MoTiGaC (P-3m1), on the lattice of MoCrGaC by PBEsol → average DOS within approximately ±0.2 eV of the Fermi level 0.296 states/eV per atom
rhombohedral BaIrRh2In4 (R-3m) by HSE06 → ΔHf -0.47 eV/atom
monoclinic C7H4NiO2S7 (C2/c), pressure: 2 GPa by HSE06+D3(BJ) → calculated Eg^dir 0.822 eV, directionally averaged hole effective mass (harmonic mean) 4.470 m0
trigonal ordered Ga0.75Al0.25N (P3m1), +0.8% [0001] uniaxial strain by r2SCAN → calculated Eg^dir 2.650 eV [experimental value: Ga0.75Al0.25N (alloy, P63mc): band gap = 3.95 eV (film, 106 nm, 300 K, spectroscopic ellipsometry)]
CsScS2 (P63/mmc) by HSE12s → calculated Eg 2.67 eV
orthorhombic Pd2Ag2Sn3 (Amm2) by HSE06 (remark: doubtful: it includes the strain energy of another functional's geometry) → ΔHf -0.16 eV/atom
rhombohedral In5Al3As4Sb4 (R3m) by PET-OMAD-S (machine-learned potential) → lowest zone-center optical phonon frequency (negative if imaginary) 20.63 cm-1
BaSrScFeO6 (F-43m), on the lattice of BaSrScTiO6 by PBEsol → net spin moment 0.30 Bohr magnetons per atom
tetragonal Hf4Mn (I4/m) by LDA (remark: doubtful: it includes the strain energy of another functional's geometry) → ΔHf -0.03 eV/atom
orthorhombic Co3Pt5 (Cmmm), FM state by SOGGA11 → ΔHf -0.14 eV/atom
TiSnS2Se2 (P-3m1) by rev-vdW-DF2 → atomic volume 22.4 Å3/atom
delta-Sb2Te, +1.5% shear deformation between [11-20] and [1-100] by r2SCAN+D3(BJ) → calculated Eg 0.00 eV
orthorhombic Mg2Zn3S2Se3 (Imm2), biaxially strained by +2% in the (010) plane by PET-OMat-S (machine-learned potential) → atomic volume 24.0 Å3/atom
BaPtAl2 (Cmcm) by PBEsol+U+SOC → average DOS within approximately ±0.2 eV of the Fermi level 0.585 states/eV per atom
MnCo4Te6 (R-3), -3% biaxial strain in the (0001) plane by PBEsol (remark: not the ground state) → net spin moment 0.27 Bohr magnetons per atom
monoclinic Pt3PdGe4 (Pm) by PET-OMat-S (machine-learned potential) → ΔHf -0.47 eV/atom
tetragonal SrAuBi (P4/nmm) by HSE06 → calculated Eg 0.00 eV
Pd8Al (I4/mmm) by HSE06 → calculated Eg 0.00 eV
Co3AgAl4 (P4/mmm), at 3 GPa by PET-MAD-S 1.6 (machine-learned potential) → atomic volume 12.2 Å3/atom
cubic Ag7Cd (Fm-3m) by N12-SX → calculated Eg 0.00 eV
trigonal Sr2SnTe3 (P-3m1) by SCAN → calculated Eg^dir 1.570 eV
orthorhombic Cr3Mn (Cmcm) by PET-OMat-S (machine-learned potential) → ΔHf 0.01 eV/atom
rhombohedral Hf2Mn3Co (R-3m) by PBEsol → length of lattice vector a 4.745 Å, lattice parameter c 12.31 Å, D_calc 12.05 g cm⁻³, average nearest-neighbor distance 2.528 Å
orthorhombic B2PSb (Pmc21) by HSE06 → ΔHf 0.01 eV/atom
monoclinic FeCo2Ni (P2/m) by r2SCAN → net spin moment 1.74 Bohr magnetons per atom
rhombohedral CaCoPt2Ga4 (R-3m) by SevenNet-0 (machine-learned potential) → c11 139.0 GPa, c12 109.1 GPa, c13 59.40 GPa, c33 91.57 GPa, c44 -5.22 GPa
RbLiGeF6 (P312) by PBEsol → bulk modulus B 30 GPa
orthorhombic YAg (Cmcm) by SevenNet-0 (machine-learned potential) → modulus of rigidity (Hill average) 15.51 GPa, modulus of elasticity (Hill average) 43.12 GPa, VRH Poisson's ratio 0.390, polycrystalline longitudinal sound velocity 3.610 km/s, transverse wave speed cT in a polycrystalline solid 1.535 km/s, Debye temperature from elastic constants 177.1 K
Hf4Pt2In5 (P2/m) by PET-OMAD-S (machine-learned potential) → lowest zone-center optical phonon frequency (negative if imaginary) 43.16 cm-1
Pb4SSe2Te (Cmmm) by LAK (remark: doubtful: it includes the strain energy of another functional's geometry) → relative energy E_rel (reference: P2/m ordering) -13.93 meV/atom
orthorhombic Zr2SiGeO8 (Pmma) by PBEsol → directionally averaged hole effective mass (harmonic mean) 1.796 m0
tetragonal Ag7Cu (I4/mmm) by r2SCAN (remark: doubtful) → average DOS within approximately ±0.2 eV of the Fermi level 0.239 states/eV per atom